First-principles data

crystal	symmetry	case	functional	remark	cell volume per atom [Å³/atom]	lab value
MgZnSSe	P3m1	at 1.5 GPa	DFT-PBEsol	-	22.0	-
CuO	P42/mmc, tetragonal	at p = 8 GPa	PET-MAD-S 1.6 (machine-learned potential)	-	10.1	CuO (C2/c) at ambient pressure: volume 10.13 Å³/atom (diffraction)
MnPd	C2/m, monoclinic	at p = 12 GPa	DFT-PBEsol	-	13.1	MnPd (P4/mmm) at ambient pressure: volume 14.84 Å³/atom (diffraction)
rock-salt SnS	Fm-3m	-	PET-MAD-S 1.6 (machine-learned potential)	-	24.7	volume 24.39 Å³/atom (diffraction)
Ge2SbGaSe5	P3m1	-	rev-vdW-DF2	-	23.5	-
Pb3HfNb2O9	Cmmm, orthorhombic	+1.2% equibiaxial strain in (001)	DFT-PBEsol	-	13.6	-
BiI	Fm-3m, cubic	-	DFT (LDA)	-	35.9	BiI (C2/m): volume 39.31 Å³/atom (diffraction)
ZrNb2Mo3Co7	R3m, rhombohedral	-	DFT-PBEsol	-	12.9	-
RbLaF4	R-3m, rhombohedral	+1.6% equibiaxial strain in (0001)	DFT (LDA)	-	18.0	unstrained RbLaF4 (Pnma): volume 16.84 Å³/atom (295 K, diffraction)
WPO5	P4/nmm, tetragonal	-	MACE-MPA-0 (machine-learned potential)	-	12.1	WPO5 (Pna21): volume 13.67 Å³/atom (diffraction)
Hf2TiNbN4	Pmn21, orthorhombic	-	PET-OMAD-S (machine-learned potential)	-	10.6	-
NbP	P-6m2, hexagonal	-	DFT-PBE	-	16.1	-
CoNiO3	R-3, rhombohedral	-4.5% equibiaxial strain in (0001)	DFT-PBEsol	-	8.2	-
MgHgS2	P-4m2	-	DFT-PBE	-	24.9	-
wurtzite InN	P63mc	+0.5% biaxial strain in the (0001) plane	DFT-PBE	-	16.1	unstrained InN (P63mc): volume 15.39 Å³/atom (diffraction)
Hg2TeO3	Pma2, orthorhombic	at p = 0.5 GPa	MACE-MPA-0+D3(BJ) (machine-learned potential)	doubtful: it relaxed to a cell whose proportions differ from the given one's by over 8%	18.4	Hg2TeO3 (Pma2) at ambient pressure: volume 19.69 Å³/atom (diffraction)
LaGaO3	I4/mcm	at 9 GPa	DFT-PBE	-	11.5	LaGaO3 (Pnma) at ambient pressure: volume 11.74 Å³/atom (diffraction)
In2GaAl2P5	Cm, monoclinic	-	MACE-MPA-0 (machine-learned potential)	-	23.0	-
ordered Sn0.125Si0.875	R3, rhombohedral	-	GFN1-xTB (tight binding)	-	20.5	-
TaCo2Al	P4/mmm	-	MACE-MPA-0 (machine-learned potential)	doubtful: it relaxed to a cell whose proportions differ from the given one's by over 8%	13.0	-
LiAuB2C2	P-3m1, trigonal	-	DFT-PBEsol	-	10.3	-
SrMg2As2	P-3m1	-	DFT-PBE	-	25.5	-
CsKAgLaCl6	F-43m	-	DFT-r2SCAN	-	32.5	-
TaNbO5	I4mm, tetragonal	-	SevenNet-0 (machine-learned potential)	-	19.5	-